Crystal  Symmetry  Case  Theory  Remark  Result  experiment
Hf2SiN4  Cc  -  LDA  doubtful: it includes the strain energy of another functional's geometry  E_f -1.71 eV atom⁻¹  -
Sc2Zn2CP2  P-6m2  -  PBE  -  E_f -0.53 eV atom⁻¹  -
Pb3HfTi2O9  Cmm2  -  PBE  -  calculated direct gap Eg,dir 2.581 eV  -
wurtzite GaN  P63mc  -2% uniaxial strain along [0001]  PBEsol  -  lowest ω_opt(Γ) (< 0 if imaginary) 138.5 1/cm; mean electronic dielectric constant ε∞ 5.759; mean long-wavelength refractive index 2.400  unstrained GaN (P63mc): refractive index 2.33; unstrained GaN (wurtzite, P63mc): electronic permittivity 5.35 (high-frequency)
NaTaO3  R-3  -  RPBE  -  cell volume per atom 13.8 Å3/atom  NaTaO3 (Pnma): volume 12.54 Å³/atom (diffraction)
ZrTi2NbN4  Cmmm  -  PET-MAD-S 1.6 (machine-learned potential)  -  E_f -1.74 eV atom⁻¹  -
LaB6  Pm-3m  +3% biaxial strain in the (001) plane, other dimensions held  PET-OMat-S (machine-learned potential)  -  strain energy 26.83 meV per atom; half-trace of the in-plane stress tensor (compression negative) 13.13 GPa  -
NaMg4LaP4  P2/m  -  PBEsol  -  average nearest-neighbor distance at the 7-coordinate P site 2.782 angstrom  -
Mg2CdZnO4  P4/mmm  -3% biaxial strain in the (001) plane  PBEsol  -  ε⊥ (normal to the (001) plane) 2.950 %  -
ordered MnS0.5Se0.5  C2/m  -  HSE06  -  net magnetic moment μ 0.00 μB/atom  -
alpha′-Ag3In  Pm-3m  -  r2SCAN  -  N(E) within ~0.2 eV of EF 0.290 states/eV per atom; Fermi velocity averaged over the Fermi surface 12.69 10⁵ m/s  -
ScV3FeO8  Cmc21  -  r2SCAN  -  maximum site-projected spin moment 3.940 μ_B  -